Crystal  Space group  Case  expt.  Method  Remark  Result
Ga2Co6Mn3Ge  P-3m1, trigonal  -1.5% strain applied along the [11-20] axis  -  PBE  doubtful  net magnetization 1.09 Bohr magnetons per atom
Cu3Au-type Pt3Ti  -  biaxial ε∥ = -2.4%, (001) plane  unstrained Pt3Ti (Pm-3m): volume 14.80 Å³/atom (diffraction)  r2SCAN  -  average volume per atom 14.8 Å^3/atom
AsSbSTe2  R3m, rhombohedral  -  -  SevenNet-0+D3(BJ) (machine-learned potential)  -  elastic stiffness coefficient c44 5.93 GPa; Poisson's ratio (Hill) 0.424; polycrystalline longitudinal sound velocity 2.813 km s⁻¹; vt (polycrystal) 1.020 km s⁻¹; elastic-constant Debye temperature TD 115.2 K
Ta4Co6RhCu  Cm  at 4.5 GPa  -  PBEsol  -  length of lattice vector a 8.322 Å; length of lattice vector b 4.735 Å; cell length c 7.622 Å; theoretical density 13.75 g/cm³; average nearest-neighbor distance ⟨dNN⟩ 2.456 Å; shortest bond length from Ta to its first coordination sphere 2.655 Å
B2 AlSc  Pm-3m, cubic  -  -  r2SCAN  -  average volume per atom 19.2 Å^3/atom
SnCdCu2O4  I4mm, tetragonal  -  -  PBEsol  -  E_f -0.78 eV per atom
ordered In0.5Al0.5Sb  F-43m, cubic  -  -  PBE  -  theoretical smallest valence-to-conduction band gap at the same k-point 0.511 eV
Zn5MgO6  P3m1, trigonal  biaxial ε∥ = -1%, (0001) plane  -  PBE  -  length of lattice vector a 3.258 Å; cell length c 15.97 Å; theoretical density 5.058 g/cm³; average nearest-neighbor distance ⟨dNN⟩ 1.992 Å; shortest bond length from Mg to its first coordination sphere 1.975 Å; longest center-to-vertex distance in the Mg coordination polyhedron 1.993 Å
Ga2AlP3  P3m1  -  -  GW (G₀W₀@PBE)  -  theoretical smallest valence-to-conduction band gap at the same k-point 2.775 eV
ordered Ge0.25Si0.75C  Cm, monoclinic  applied [001]–[010] shear of +1.5%  -  PBEsol  -  strain energy 1.398 meV/atom; tangential stress 2.751 GPa
Mo4GaS8  F-43m  -  -  PBE  doubtful: the run may have ended in a false, metastable or unconverged electronic or spin state  net magnetization 0.04 Bohr magnetons per atom
InPr3O  Pm-3m, cubic  -  volume 24.73 Å³/atom (120 K, diffraction)  PBEsol  -  average volume per atom 22.6 Å^3/atom